At the MACE-MPA-0 (machine-learned potential) level, In2 Ni2 Pd1 in No. 156 shows a volume of 17.0 Å³/atom.
At the HSE12s level, magnesium boron nitride in No. 123 (+1.5% axial strain in the [001] direction) shows a computed smallest direct gap of 1.771 eV.
At the PBEsol level, Mn1 Nb7 in No. 139 (remark: without LO-TO splitting) shows a highest zone-center phonon of 247 cm-1.
At the r2SCAN level, a freestanding sheet of Bi1 Sb3 Se1 Te5 (+1% in-plane uniaxial strain perpendicular to the shortest lattice vector) shows a lattice constant a of 4.272 Å, a lattice constant b of 7.501 Å, a mean distance to the nearest neighbour of 2.936 Å, a height between the outermost atoms of 7.502 Å, a shortest distance from Te to its first shell of neighbours of 2.931 Å and a longest distance from Te to its first shell of neighbours of 3.375 Å.
According to r2SCANh, C₆H₅FN₂ in No. 2 has a computed band gap of 4.47 eV.
At the PBEsol+D3(BJ) level, In2 S2 Se1 Te1 Zn1 in No. 1 shows a computed smallest direct gap of 0.955 eV.
According to PBEsol, Ni1 Ti8 in No. 139 (under an applied pressure of 12 GPa) has a volume of 14.3 Å³/atom.
According to HSE06, alpha-NbO2 in I41/a has a computed smallest direct gap of 1.597 eV.
At the MS-B86bl level, SrZrO3 in R3c shows a volume of 14.3 Å³/atom. In the lab, SrZrO3 (Pnma) shows a volume of 13.79 Å³/atom (diffraction).
According to vdW-DF2, Sc2FeZn4Ge2 in I4/mmm has a magnetic moment of 0.22 μB/atom.
At the Stillinger-Weber (force field) level, Cd3 Hg3 Se5 Te1 in No. 156 shows a shear modulus (Hill average) of 22.34 GPa, a Young's modulus (Hill average) of 58.29 GPa, an elastic constant C11 of 80.52 GPa, an elastic constant C12 of 33.98 GPa, an elastic constant C13 of 32.92 GPa and an elastic constant C33 of 87.41 GPa.
At the r2SCAN level, Nb1 S12 Sn2 Ta3 in No. 1 (remark: doubtful) shows an electron effective mass of 1.08 m_e.
At the HSE06 level, Ag1 C1 N1 O1 in No. 160 shows a computed band gap of 3.40 eV.
At the PBEsol level, Ba1 Mg1 Mn1 O4 in No. 107 (remark: doubtful: it relaxed to a cell whose proportions differ from the given one's by over 8%) shows a formation energy of -2.20 eV/atom.
According to HSE06+D3, Ga1 In3 S1 Se2 Te1 in No. 10 (+0.75% shear deformation between [100] and [010]) has a computed band gap of 1.19 eV.
According to r2SCAN, Al1 Co3 Ru1 Ti3 in No. 20 has a density of states within about 0.4 eV of the Fermi level of 0.398 states/eV per atom, a spin polarisation near the Fermi level of 79.48 % and a largest spin moment on one atom of 1.214 μB.
According to r2SCAN+rVV10, In1 S2 Sb1 in No. 160 (+0.75% equibiaxial strain in (0001)) has a lattice constant a of 3.930 Å, a lattice constant c of 23.13 Å, a density of 4.842 g/cm³, a mean distance to the nearest neighbour of 2.779 Å, a shortest distance from Sb to its first shell of neighbours of 2.684 Å and a longest distance from Sb to its first shell of neighbours of 2.867 Å.
At the HSE06 level, Al1 S4 W1 in No. 65 shows a computed band gap of 0.00 eV.
At the MACE-MPA-0 (machine-learned potential) level, Bi1 C2 Li1 Zr4 in No. 187 shows a volume of 18.5 Å³/atom.
According to MACE-MPA-0 (machine-learned potential), As1 K1 Te3 in No. 71 (remark: doubtful: it relaxed to a cell whose proportions differ from the given one's by over 8%) has a volume of 36.6 Å³/atom.
At the r2SCAN level, Mg6 Se1 Te5 in No. 12 (-3.6% axial strain in the [010] direction) shows an electron effective mass of 0.24 m_e.
According to GW (G0W0@PBE), C₂₂H₂₄Se₄ in No. 2 has a computed band gap of 3.01 eV.
According to r2SCAN, Au5 Ba1 in No. 191 (remark: without LO-TO splitting) has a highest zone-center phonon of 139 cm-1.
According to HSE06, MnPt3Ni4 in P4/mmm (+1% biaxial strain in the (001) plane) (remark: not the ground state) has a magnetic moment of 1.10 μB/atom.
According to GW (G0W0@r2SCAN), coesite (SiO2) in C2/c has a computed band gap of 8.97 eV. In the lab, SiO2 (amorphous) shows a band gap of 9.3 eV (photoconductivity).
According to rev-vdW-DF2, Nb2 Se1 in No. 129 (+1% equibiaxial strain in (001)) has a density of states within about 0.2 eV of the Fermi level of 0.626 states/eV per atom.
According to rVV10, C₇H₄BrNS in No. 4 (under an applied pressure of 1.5 GPa) has a hole mass (harmonic mean over directions) of 2.554 m_e.
According to PET-OMat-S (machine-learned potential), O5 Ru1 W1 in No. 38 (remark: without LO-TO splitting) has a highest zone-center phonon of 894 cm-1.
According to PBEsol, Mg1 Pb3 S4 in No. 123 (+3% biaxial strain parallel to (001), zero out-of-plane strain) has a hole mass (harmonic mean over directions) of 0.122 m_e, an energy relative to the unstrained cell of 19.54 meV/atom and a mean in-plane stress, positive in tension of 4.008 GPa.
According to r2SCAN, Br4 Hg1 Na2 in No. 65 has a lattice constant a of 8.400 Å, a lattice constant b of 11.85 Å, a lattice constant c of 4.145 Å, a density of 4.556 g/cm³ and a mean distance to the nearest neighbour of 2.879 Å.
At the MACE-MPA-0 (machine-learned potential) level, Co1 Hf1 Ir1 Sc1 in No. 216 shows a bulk modulus of 160 GPa.
According to SevenNet-0 (machine-learned potential), Al3 Np1 in No. 221 (+1.5% axial strain in the [110] direction) (remark: not the ground state) has a lowest optical phonon at the zone centre (negative if imaginary) of 86.83 cm⁻¹.